First-principles data

DFT-HSE06 run on Cs2Pt3S4 [Fmmm], point defect Cl_S, 1/16 substitution finished: calculated gap between filled and empty levels = 0.987 eV, net spin moment of the cell = 1 μB, largest spin moment on one atom = 0.224 μB
DD-RSH-CAM run on alpha-gallia [R-3c] finished: calculated widest gap near the Fermi level = 6.099 eV, calculated gap between filled and empty levels = 6.099 eV; vs lab value: band gap = 5.1 eV (α, corundum)
HISS+SOC run on Ga3Al2As3Sb2 [Cm], (010) surface plane, 4.1 Å thick layer finished: calculated smallest direct gap = 2.418 eV
r2SCAN-L run on TiSnSe2Te2 [P2/m], sheet, 1 layer (remark: doubtful: it includes the strain energy of another functional's geometry) finished: energy of formation = -0.58 eV/atom
DFT-PBEsol run on CaY3, thin film exposing the (0001) face, film thickness ca. 11 Å, {0001} surface in the underlying hexagonal setting, Mg substitution at the outermost Ca positions finished: mean distance to the nearest neighbour = 3.369 Å, height between the outermost atoms = 8.409 Å, distance from a replaced site to the nearest atom of the rest of the film = 3.290 Å
DFT-r2SCAN run on Ca3Cu4Si2 [C2/m] finished: volume = 19.5 Å³/atom
DFT (LDA) run on Al3PAs2 [Cmc21] finished: hole mass (harmonic mean over directions) = 0.339 m_e
DFT-HSE06 run on Sr3SeTe2 [Immm], (001) surface, 6.9 Å film finished: surface energy = 0.61 J/m2
PBE0@PBE run on InAl5PAs5 [Cm] finished: calculated band gap = 2.75 eV
rev-vdW-DF2 run on 1T-chromium ditelluride [P-3m1] finished: net moment = 0.80 μB/atom; vs lab value: saturation moment per atom = 0.7 μB (magnetisation)
DFT-PBEsol run on Hf4MoPd3 [P4/mmm] (remark: without LO-TO splitting) finished: top optical phonon = 200 cm-1
DFT-PBEsol run on CdZnHg2STe3 [Amm2] finished: volume = 30.3 Å³/atom
DFT-PBEsol run on GaAl3PSb3 [R3m], (11-20) surface plane, 4.2 Å thick layer finished: electron affinity = 3.81 eV
DFT-HSE06 run on chalcopyrite copper gallium ditelluride [I-42d], vanadium-on-gallium substitution, 1/10 substitution (remark: doubtful: the step to a band edge, which was taken from another method's bands, may not hold here) finished: calculated widest gap near the Fermi level = 1.329 eV, calculated gap between filled and empty levels = 1.329 eV; vs lab value: undoped CuGaTe2 (chalcopyrite, I-42d): band gap = 1.23 eV
DFT-PBEsol run on gallium orthoarsenate [C2221], (110) surface plane, 5.0 Å thick layer finished: surface energy = 0.42 J/m2
TASK run on HfZrS2Se2 [P21/m] finished: calculated widest gap near the Fermi level = 1.451 eV, calculated gap between filled and empty levels = 1.451 eV